Computed values

At the r2SCAN+rVV10 level, PtS2F2 (C2/m, No. 12) shows a unit-cell parameter b of 3.135 Å, a density of 5.284 g/cm3, a mean NN distance of 1.966 Å, a ∠(a, c) of the conventional cell of 108.2 °, a minimum distance from Pt to its nearest neighbors of 2.023 Å and a maximum first-shell Pt–neighbour separation r_max of 2.023 Å.
In experiments on C6H4BrNO (P21), a = 6.436, b = 3.837, c = 12.878 Å (single crystal, 100 K, single-crystal diffraction, on the paper's own axes). According to r2SCAN+D3(BJ), C6H4BrNO (P21) (at 1 GPa) has a unit-cell parameter b of 3.699 Å, a density of 2.174 g/cm3, a mean NN distance of 1.212 Å, a minimum distance from Br to its nearest neighbors of 1.892 Å and a maximum first-shell Br–neighbour separation r_max of 1.892 Å.
According to r2SCAN+D3(BJ), C3H6N8 (P-1) (at 1 GPa) (remark: doubtful: two programs disagree under rVV10) has a unit-cell parameter b of 6.876 Å and a unit-cell parameter c of 7.828 Å.
According to r2SCAN meta-GGA, Al4N2AsSb (Pmm2, No. 25) (under biaxial strain of -2% in the (100) plane) has a unit-cell parameter b of 7.169 Å and a unit-cell parameter c of 5.285 Å.
According to r2SCAN+D3(BJ), HgTcF6 (C2/m, No. 12) (remark: doubtful: two programs disagree under rev-vdW-DF2) has a unit-cell parameter b of 7.790 Å and a unit-cell parameter c of 5.479 Å.
Experimentally, C14H12N2O4 (P-1) has a = 3.804, b = 8.874, c = 9.876 Å (single crystal, 150 K, single-crystal diffraction, on the paper's own axes). According to r2SCAN+D3(BJ), C14H12N2O4 (P-1, No. 2) has a unit-cell parameter b of 8.804 Å, a unit-cell parameter c of 9.610 Å, a density of 1.543 g/cm3, a mean NN distance of 1.133 Å, a minimum distance from H to its nearest neighbors of 1.062 Å and a maximum first-shell H–neighbour separation r_max of 1.085 Å.
In the lab, unstrained MgZn2 (η', distorted Ni2In (B8_2) type, P21/m) shows a density of 4.34 g/cm³ (density from lattice constants, precipitate in Al-Zn-Mg alloy, electron diffraction). According to r2SCAN meta-GGA, MgZn2 (C2/c) (+1.5% biaxial strain in the (001) plane) has a unit-cell parameter b of 4.814 Å, a density of 5.185 g/cm3, a minimum distance from Zn to its nearest neighbors of 2.679 Å and a maximum first-shell Zn–neighbour separation r_max of 3.139 Å.
At the r2SCAN meta-GGA level, PbMgF4 (Cmcm, No. 63) (remark: doubtful) shows a unit-cell parameter b of 14.33 Å.
In the lab, C5H10N10O2 (P-1) shows a = 7.296, b = 7.97, c = 10.126 Å (single crystal, 100 K, single-crystal X-ray diffraction, on the paper's own axes). At the r2SCAN+D3(BJ) level, C5H10N10O2 (P-1, No. 2) shows a unit-cell parameter b of 7.873 Å, a unit-cell parameter c of 10.11 Å, a density of 1.475 g/cm3 and a mean NN distance of 1.130 Å.
According to HSE06+D3, HgGaCl4 (P-1, No. 2) (remark: doubtful: two programs disagree under rev-vdW-DF2) has a unit-cell parameter b of 6.719 Å.
At the rev-vdW-DF2 level, HCl3 (P21/m, No. 11) (remark: doubtful) shows a unit-cell parameter b of 3.822 Å.
According to r2SCAN+D3(BJ), C3H5N5 (P21/c) has a unit-cell parameter b of 6.735 Å, a density of 1.622 g/cm3, a mean NN distance of 1.166 Å, a ∠(a, c) of the conventional cell of 111.2 °, a minimum distance from H to its nearest neighbors of 1.025 Å and a maximum first-shell H–neighbour separation r_max of 1.091 Å.
According to HSE06+D3, PN2F5 (Immm, No. 71) (remark: doubtful: two programs disagree under rev-vdW-DF2) has a unit-cell parameter b of 8.040 Å and a unit-cell parameter c of 8.337 Å.
At the r2SCAN+D3(BJ) level, C3H3IN2O3 (P21/m, No. 11) (remark: doubtful: two programs disagree under rVV10) shows a unit-cell parameter b of 6.500 Å.
According to r2SCAN+D3(BJ), C18H10Te4 (P-1, No. 2) (at 1.5 GPa) (remark: doubtful: two programs disagree under rVV10) has a unit-cell parameter b of 7.208 Å and a ΔV/V of -8.993 %.
When C5H3ClN2O2 (P1) is measured, a = 3.76, b = 5.864, c = 7.019 Å (single crystal, 100 K, single-crystal X-ray diffraction, on the paper's own axes). According to r2SCAN+D3(BJ), C5H3ClN2O2 (P1, No. 1) has a unit-cell parameter b of 5.804 Å, a unit-cell parameter c of 6.999 Å, a density of 1.802 g/cm3, a mean NN distance of 1.226 Å, a minimum distance from N to its nearest neighbors of 1.225 Å and a maximum first-shell N–neighbour separation r_max of 1.330 Å.
At the r2SCAN+D3(BJ) level, HfSe3 (hafnium triselenide) (Cmcm, No. 63) (at 1 GPa) (remark: doubtful) shows a unit-cell parameter b of 18.75 Å.
Experimentally, C24H18N6 (P-1) has a = 6.899, b = 8.655, c = 9.67 Å (single crystal, 298 K, single-crystal X-ray diffraction, on the paper's own axes). At the r2SCAN+D3(BJ) level, C24H18N6 (P-1) (at 1.5 GPa) shows a unit-cell parameter b of 8.144 Å, a density of 1.531 g/cm3, a mean NN distance of 1.153 Å, a minimum distance from C to its nearest neighbors of 1.079 Å, a maximum first-shell C–neighbour separation r_max of 1.489 Å and a ΔV/V of -8.938 %.
According to r2SCAN meta-GGA, Ag8Cu (C2/m, No. 12) (under biaxial strain of +4.5% in the (100) plane) has a unit-cell parameter b of 2.992 Å, a unit-cell parameter c of 12.39 Å, a density of 9.745 g/cm3, a mean NN distance of 2.780 Å and a strain along the (100) plane normal of -3.788 %.
In experiments on HgCl2 (Pnma), a = 12.776, b = 5.986, c = 4.333 Å (on the paper's own axes). According to HSE06+D3, HgCl2 (Pnma) (+4.5% biaxial strain in the (100) plane) (remark: doubtful: two programs disagree under rev-vdW-DF2) has a unit-cell parameter b of 6.453 Å.
As measured, C10H2F4O2S (P-1) has b = 7.638 Å (single crystal, 120 K, single-crystal X-ray diffraction, on the paper's own axes). According to r2SCAN+D3(BJ), C10H2F4O2S (P-1) (at 4 GPa) (remark: doubtful: two programs disagree under rVV10) has a unit-cell parameter b of 7.643 Å and a unit-cell parameter c of 10.11 Å.
According to r2SCAN+D3(BJ), C26H8I2F14N2O4 (P-1, No. 2) (remark: doubtful: two programs disagree under rVV10) has a unit-cell parameter b of 11.39 Å and a unit-cell parameter c of 11.54 Å.
At the HSE06 hybrid DFT level, PbS (lead monosulfide) (Amm2, No. 38) (under biaxial strain of +1.5% in the (001) plane) (remark: doubtful: two programs disagree under PBEsol) shows a unit-cell parameter b of 11.34 Å.
In experiments on C48H20Cl4 (P-1), a = 4.074, b = 14.151, c = 14.771 Å (single crystal, 200 K, single-crystal X-ray diffraction, on the paper's own axes). According to r2SCAN+D3(BJ), C48H20Cl4 (P-1, No. 2) (at 2 GPa) has a unit-cell parameter b of 13.66 Å, a density of 1.849 g/cm3, a mean NN distance of 1.239 Å, a minimum distance from H to its nearest neighbors of 1.070 Å, a maximum first-shell H–neighbour separation r_max of 1.083 Å and a ΔV/V of -11.13 %.
In the lab, HgBr2 (Cmc21) shows a = 4.628, b = 6.802, c = 12.476 Å (diffraction, on the paper's own axes) and a density of 6.109 g/cm³ (rhombic, 298 K). According to r2SCAN+D3(BJ), HgBr2 (mercury dibromide) (Cmc21, No. 36) has a unit-cell parameter b of 6.875 Å, a unit-cell parameter c of 12.52 Å and a density of 6.190 g/cm3.
According to r2SCAN meta-GGA, PtAgCuAl (Pmmm) has a unit-cell parameter b of 3.899 Å, a unit-cell parameter c of 4.158 Å, a density of 11.34 g/cm3, a mean NN distance of 2.638 Å, a minimum distance from Ag to its nearest neighbors of 2.638 Å and a maximum first-shell Ag–neighbour separation r_max of 2.850 Å.
According to r2SCAN+D3(BJ), C10H24Cu2N4O8 (P-1) (at 8 GPa) (remark: not the ground state; doubtful: two programs disagree under rVV10) has a unit-cell parameter b of 7.864 Å.
At the r2SCAN+rVV10 level, NiSe5SF2 (P1) shows a unit-cell parameter b of 7.029 Å, a unit-cell parameter c of 7.105 Å, a density of 4.596 g/cm3 and a mean NN distance of 2.095 Å.
In the lab, CH4N2S (P21/c) shows a = 4.237, b = 7.145, c = 13.009 Å (300 K, synchrotron X-ray powder diffraction, on the paper's own axes). In the lab, CH4N2S (monoclinic, P21/c) at ambient pressure shows a density of 1.3 g/cm³. According to HSE06+D3, CH4N2S (thiocarbamide) (P21/c, No. 14) (at 8 GPa) has a unit-cell parameter b of 6.329 Å, a density of 1.775 g/cm3, a mean NN distance of 1.136 Å, a minimum distance from S to its nearest neighbors of 1.604 Å, a maximum first-shell S–neighbour separation r_max of 1.604 Å and a ΔV/V of -25.09 %.
Experimentally, C30H36Br2N2O4 (P-1) has a = 4.681, b = 8.334, c = 18.206 Å (153 K, X-ray diffraction, on the paper's own axes). According to r2SCAN+D3(BJ), C30H36Br2N2O4 (P-1, No. 2) (at 0.5 GPa) has a unit-cell parameter b of 8.228 Å, a density of 1.643 g/cm3, a mean NN distance of 1.168 Å, a minimum distance from Br to its nearest neighbors of 1.887 Å, a maximum first-shell Br–neighbour separation r_max of 1.887 Å and a ΔV/V of -3.847 %.
According to r2SCAN+rVV10, Ge2Te (Cmcm, No. 63) (remark: doubtful) has a unit-cell parameter b of 20.36 Å.
At the r2SCAN+D3(BJ) level, C11H6ClO3P (P-1) shows a unit-cell parameter b of 8.274 Å, a unit-cell parameter c of 10.11 Å, a density of 1.716 g/cm3, a mean NN distance of 1.249 Å, a minimum distance from O to its nearest neighbors of 1.201 Å and a maximum first-shell O–neighbour separation r_max of 1.406 Å.